{"compound": "theta-Al2O3", "space_group": "C2/m", "method": "HSE", "volume [Å³/atom]": 9.3, "observed": "volume = 9.37 Å³/atom (diffraction)"}
{"compound": "thallium lead oxide Tl4PbO3", "space_group": "No. 8", "method": "rev-vdW-DF2", "volume [Å³/atom]": 22.3}
{"compound": "Mg3TeSe2", "space_group": "P63/mmc", "method": "r2SCAN+rVV10", "volume [Å³/atom]": 22.1}
{"compound": "Ba2LaAs2I", "space_group": "P-3m1", "method": "HSE", "volume [Å³/atom]": 37.2}